| Formula | Space group | Theory | Mean atomic volume [A^3/atom] | expt. |
|---|---|---|---|---|
| Mg2Cd3S3Se2 | Imm2 | DFT-r2SCAN | 26 | - |
| tungsten carbide | P6_3/mmc | DFT-r2SCAN | 11 | WC (P-6m2): volume = 10.38 Å³/atom (diffraction) |